## Ga<sub>4</sub>BPAs<sub>4</sub> (space group Imm2, orthorhombic)
GW (G₀W₀@HSE06) results
calculated minimum direct band gap: 1.123 eV

## AlN (space group F-43m, cubic), 12 GPa
GW (G₀W₀@HSE06) results
calculated minimum direct band gap: 7.038 eV
experiment: AlN (F-43m): smallest direct gap = 5.93 eV (film, spectroscopic ellipsometry)

## InBNP (space group C2/m)
HSE03 results
calculated minimum direct band gap: 2.034 eV
reciprocal of the direction-averaged inverse hole effective mass: 0.423 m0

## AuAlSnSe<sub>4</sub> (space group I-4, tetragonal)
r2SCAN results
calculated minimum direct band gap: 0.962 eV

## ScIn<sub>3</sub>C<sub>3</sub> (space group P6<sub>3</sub>/mmc, hexagonal)
evGW0@r2SCAN results
calculated minimum direct band gap: 1.012 eV

## BaAg<sub>2</sub>SiO<sub>3</sub>Se (space group Cmm2, orthorhombic), +2% biaxial strain in (100), no Poisson relaxation
GLLB-SC results
calculated minimum direct band gap: 1.107 eV

## RbKNaAs (space group P6<sub>3</sub>mc, hexagonal)
r2SCAN results
calculated minimum direct band gap: 0.542 eV

## melilite-type Ba<sub>2</sub>CdGe<sub>2</sub>O<sub>7</sub>, in the unit cell of Ba<sub>2</sub>CuGe<sub>2</sub>O<sub>7</sub>
PBEsol results
calculated minimum direct band gap: 3.123 eV

## CsPo (space group Pbam), +2% biaxial strain in the (001) plane
optB88-vdW results
calculated minimum direct band gap: 0.642 eV

## ScGaNb<sub>2</sub>O<sub>8</sub> (space group P-1, triclinic), +3% (010) biaxial strain
r2SCAN0 results
calculated minimum direct band gap: 5.682 eV

## CaBePH (space group P3m1)
r2SCAN results
calculated minimum direct band gap: 2.548 eV

## Al4B2N2As3P (space group P1)
evGW0@r2SCAN results
calculated minimum direct band gap: 1.126 eV
median optical transition energy: 5.979 eV